First-principles data

Q: What does PBEsol give for Pb2Si3Ge5 (R3m)?
A: The average volume per atom is 25 A^3/atom.

Q: What does vdW-DF-C09 give for Ba4Cu (No. 221) (remark: without LO-TO splitting)?
A: The highest optical phonon frequency at Γ is 147 cm-1.

Q: What does PBEsol on HSE06 bands with spin–orbit coupling give for HfTi2SiC4 (No. 156)?
A: The direction-averaged μ_e at 300 K is 152.0 cm2/V·s, the electron mobility in the ab plane at 300 K is 152.5 cm2/V·s, the μ_e along c at 300 K is 150.8 cm2/V·s, the one-third of the trace of the hole mobility tensor at 300 K is 39.65 cm2/V·s, the hole mobility in the ab plane at 300 K is 29.06 cm2/V·s and the hole drift mobility μ_p (∥ c, T = 300 K) is 60.82 cm2/V·s.

Q: What does r2SCAN give for RbKAuAs (No. 11) (-2.25% biaxial strain in (010), no Poisson relaxation)?
A: The strain energy is 6.281 meV atom⁻¹ and the mean in-plane stress σ_∥ (positive = tensile) is -1.526 GPa.

Task: estimate the r2SCAN result for Be2Sn2P3As (C2) (+1.2% biaxial strain in the (001) plane) (remark: without LO-TO splitting).
Answer: highest optical phonon frequency at Γ 540 cm-1

Q: What does HISS give for Nb3CoMo4 (No. 123)?
A: The net spin moment is 0.3 μB/atom.

Task: estimate the PBEsol+DMFT result for Ti2CN (No. 58) (constrained to the Zr2CN lattice).
Answer: largest persistent d-electron local moment in the paramagnet 0.072 μ_B, largest instantaneous d-shell magnetic moment 1.485 μ_B and mass enhancement m*/m 1.167

Q: What does PBEsol give for LiCuIn2Te4 (No. 82)?
A: The highest zone-center phonon frequency of the computed cell is 349.8 cm-1 and the formation energy referenced to the I-42d phases of CuInTe2 and LiInTe2 is 5.037 meV atom⁻¹.

Q: What does GFN1-xTB (tight binding) give for rock-salt TiC (+1.5% uniaxial deformation along [110])?
A: The average volume per atom is 10 A^3/atom.
In experiments on unstrained TiC (Fm-3m), the volume is 10.13 Å³/atom (diffraction).

Q: What does HSE06 give for WRh2Al3 (No. 123)?
A: The average volume per atom is 14 A^3/atom.

Task: estimate the PBEsol result for NbRh3Ga2 (No. 123).
Answer: density of electronic states g(E) within roughly 0.2 eV on either side of the Fermi level 0.338 states/eV per atom

Task: estimate the PBEsol result for La2AlGa (Amm2) (on the lattice of La2AlSi).
Answer: lowest Γ-point phonon frequency excluding acoustic modes (imaginary reported as negative) 73.16 cm-1

Task: estimate the PBEsol result for KRbLaYTe4 (No. 10) (remark: without LO-TO splitting).
Answer: highest optical phonon frequency at Γ 163 cm-1

Task: estimate the MACE-MPA-0 (machine-learned potential) result for TaNb4CN4 (No. 156).
Answer: formation energy from the elements -0.9 eV per atom

Q: What does HSE06 give for MgAs2O6 (No. 162) (-0.8% uniaxial deformation along [11-20])?
A: The lowest Γ-point phonon frequency excluding acoustic modes (imaginary reported as negative) is 204.3 cm-1.

Q: What does GLLB-SC give for 3R-CuInO2 (under +2.4% shear between [11-20] and [1-100])?
A: The calculated lowest direct bandgap is 2.048 eV.